Task: estimate the r²SCAN result for skutterudite RhAs3.
Answer: ΔH_f -0.49 eV per atom

Task: estimate the PBEsol+DMFT at 600 K with a fixed double counting, paramagnetic result for Sc4Mn2CH (Fd-3m) (double counting: fixed, bands: pbesol, kelvin: 600).
Answer: band gap of the paramagnetic state from DMFT 0.0 eV, maximum persistent local moment μ_loc (one Cartesian component, paramagnetic DMFT) 2.95 μB and largest unscreened (instantaneous) local moment along one axis within DMFT 3.24 μB

Task: estimate the r²SCAN result for Mn2BeSi3 (P4/mmm).
Answer: ΔH_f -0.23 eV per atom

Task: estimate the r²SCAN result for Sr2Zn2SiN4 (Pc).
Answer: ΔH_f -0.71 eV per atom

Task: estimate the r2SCAN+rVV10 result for RuSF2 (P3121).
Answer: ρ 5.04 g/cc, energy above the convex hull of competing phases 168 meV per atom and cohesive energy (E_coh) 4.21 eV per atom

Task: estimate the r²SCAN result for RuRe2O6 (P42/mnm).
Answer: V/N 10.7 Å³ per atom

Task: estimate the r2SCAN with spin-orbit coupling, self-consistent result for TaFe4Si (P63mc).
Answer: self-consistent r2SCAN magnetocrystalline anisotropy constant K -1.30 MJ/m³ and MCA energy per magnetic atom calculated self-consistently with r²SCAN -0.152 meV

Q: What does r2SCAN+rVV10 give for FeScGeSe5 (P-1)?
A: The ΔH_f is -0.80 eV per atom.

Q: What does r²SCAN give for Pd3Sn4 (Ibam) (spin-restricted)?
A: The ΔH_f is -0.34 eV per atom.

Q: What does r²SCAN give for CuZr2O5 (C2)?
A: The ΔH_f is -2.92 eV per atom.

Task: estimate the r²SCAN result for Li2ReI6 (P-31m).
Answer: ΔH_f -0.56 eV per atom

Q: What does r²SCAN give for Ti3Ni5B2 (P4/mbm)?
A: The net magnetic moment μ is 0.26 Bohr magnetons per atom.

Task: estimate the r2SCAN+rVV10 result for AuSbS3 (Pbcm).
Answer: computed electronic band gap 0.35 eV

Q: What does r2SCAN+U give for YCoMnO5 (P-1)?
A: The net magnetic moment μ is 0.88 Bohr magnetons per atom.

Task: estimate the r2SCAN+U result for LiFeP2O7 (P-1).
Answer: ρ 3.11 g/cc

Experimentally, CoNiSn (P63/mmc) has a volume of 12.76 Å³/atom (diffraction).
Q: What does r²SCAN give for CoNiSn (P63/mmc)?
A: The V/N is 13.8 Å³ per atom.